Simulation summary

* NiPd2PtSi4 (space group Pm, #6): SevenNet-l3i5 (machine-learned potential) mean atomic volume 14 Å^3/atom
* fluorite CdF2: DFT-PBE (remark: without LO-TO splitting) highest optical phonon frequency at Γ 287 cm-1; vs measured: highest zone-centre phonon 315 cm⁻¹ (300 K, Raman scattering)
* alpha-NaH2N (space group Fddd, #70), +1.5% axial strain in the [001] direction: PBEsol+D3(BJ) mean atomic volume 10 Å^3/atom; vs measured: unstrained NaH2N (Fddd): volume 11.79 Å³/atom (diffraction)
* LiC (space group Immm, #71), +2% equibiaxial strain in (010): PET-OMat-S (machine-learned potential) mean atomic volume 12 Å^3/atom; vs measured: unstrained LiC (Immm): volume 11.99 Å³/atom (diffraction)
* Zr2PbBaO6 (space group Pmm2, #25), [010] axis strained by +1%, remaining dimensions unchanged: DFT (LDA) calculated bandgap 3.2 eV
* MgCd2Te3 (space group I-4m2, #119): PET-OMat-S (machine-learned potential) mean atomic volume 36 Å^3/atom
* PtHfS2Se2, sheet, in-plane εxx = εyy = +0.8%: DFT-PBEsol mh* (harmonic average over directions) 0.317 mₑ, total energy per atom referenced to zero strain 1.067 meV/atom, average in-plane stress (tensile positive) 0.695 N/m
* NbTaLiNaO6 (space group R3, #146), +1.5% equibiaxial strain in (0001): HSE06@PBE calculated lowest direct band-gap energy E_dir 5.006 eV
* WMo2CrN4 (space group P3m1), -1.5% biaxial strain in the (0001) plane, other dimensions held: DFT-PBE (remark: doubtful) mean NN distance 2.106 Å, shortest Mo nearest-neighbour distance 2.131 Å, longest Mo bond length in the first coordination shell 2.220 Å
* LaSi2TaO8 (space group I-4m2, #119): DFT-PBE lattice constant a 6.932 Å, length of lattice vector c 6.031 Å, volumetric mass density 5.776 g/cm³, mean NN distance 1.755 Å
* CuPtFe6 (space group P4/mmm, #123): vdW-DF-cx (remark: doubtful: it includes the strain energy of another functional's geometry) ΔHf 0.1 eV/atom
* Al3In2PSb4 (space group R3m, #160): BLYP (remark: doubtful) near-Fermi-level density of states (DOS, window half-width ≈ 0.2 eV) 0.040 states/eV per atom